At the DFT-PBEsol level, Ti2PbSrO6 (Fm-3m) (+2% biaxial strain parallel to (001)) shows a calculated smallest direct gap of 1.849 eV. According to DFT (LDA), lithium indate (LiInO2) (P4/nmm) (+1.5% biaxial strain parallel to (001)) has a calculated smallest direct gap of 1.264 eV. According to HSE06@PBE, B3 aluminium antimonide (+2% biaxial strain parallel to (001)) has a calculated smallest direct gap of 1.823 eV. In experiments on unstrained AlSb (F-43m), the smallest direct gap is 2.22 eV (300 K, optical). At the DFT-PBE level, Y3SiN4Br (P-43m) ([110], [001] shear strain component = +4.5%) shows a calculated smallest direct gap of 1.968 eV. According to HSE03, anatase titanium(IV) oxide has a calculated smallest direct gap of 3.724 eV. As measured, it has a smallest direct gap of 3.5 eV (anatase). At the DFT-PBEsol level, ZnCdS2 (R3m) shows a calculated smallest direct gap of 1.238 eV. According to r2SCANh, GST-124 (GeSb2Te4) (R3m) (remark: doubtful: the step to a band edge, which was taken from another method's bands, may not hold here) has a calculated smallest direct gap of 0.338 eV. At the DFT-PBE level, AlGa2P2Sb (Imm2) shows a calculated smallest direct gap of 0.680 eV. According to PBEsol0, Y2Ge2O5 (P-3m1) has a calculated smallest direct gap of 2.300 eV. At the DFT-PBE level, AlYN2 (R3m) shows a calculated smallest direct gap of 2.397 eV. According to PBE0, AlGaIn2O6 (R3) (at a pressure of 5 GPa) has a calculated smallest direct gap of 4.485 eV. According to rVV10, Ge2SSe (Pmn21) has a calculated smallest direct gap of 1.144 eV. In experiments on Ge2SSe (alloy, Pnma), the smallest direct gap is 1.38 eV (polarised absorption and photoreflectance).